Within DFT (LDA), CoPt in P6_3/mmc (spins alternating (0001) planes) (remark: doubtful: it includes the strain energy of another functional's geometry) is found to have an energy relative to the ferromagnetic start of 113.1 meV per Co atom.

Pb2SnHgTe4 in P4/mmm was studied in PET-MAD-S 1.6 (machine-learned potential), where its elastic constant C44 equals 9.46 GPa.

Within PBE+D3(BJ), VSnSe4 in P-3m1 is found to have a density of states within about 0.4 eV of the Fermi level of 0.482 states/eV per atom, a spin polarisation near the Fermi level of 69.63 % and a largest spin moment on one atom of 1.329 μB.

Within DFT (PBE), NiAs-type titanium(II) telluride in P6_3/mmc (remark: doubtful) is found to have a mean Fermi velocity of 2.047 10⁵ m/s.

Mo2V2S7Te in P3m1 (+1% biaxial strain in the (0001) plane) was studied in PBE+D3(BJ), where its density of states within about 0.4 eV of the Fermi level equals 0.360 states/eV per atom, its spin polarisation near the Fermi level equals -26.35 %, its largest spin moment on one atom equals 0.767 μB, its energy relative to the unstrained cell equals 2.347 meV/atom and its mean in-plane stress, positive in tension equals 2.228 GPa.

SiGe in Pmma (at 6 GPa) was studied in DFT (PBE) (remark: without LO-TO splitting), where its top optical phonon equals 509 cm-1. Experimentally, Si0.5Ge0.5 (diamond-type random alloy, Fd-3m) has a highest zone-centre phonon of 490 cm⁻¹ (film, 300 K, Raman scattering).

cubic gallium(III) antimonide was studied in DFT (r2SCAN), where its Poisson's ratio (Hill average) equals 0.246, its Vickers hardness (empirical estimate) equals 4.811 GPa, its longitudinal speed of sound in a polycrystal equals 4.145 km/s, its transverse speed of sound in a polycrystal equals 2.405 km/s and its elastic Debye temperature equals 259.0 K. In the lab, it shows a Poisson's ratio of 0.3 (sphalerite), a Knoop hardness of 448 kgf/mm², or 4.39 GPa (zincblende, 300 K), a longitudinal speed of sound of 4.26 km/s (298 K), a transverse speed of sound of 2.52 km/s and a Debye temperature of 267 K (sphalerite, 298 K).

Within HSE06@PBE, a sheet of Ga4Te2SeS (remark: doubtful) is found to have an ionization energy of 5.85 eV.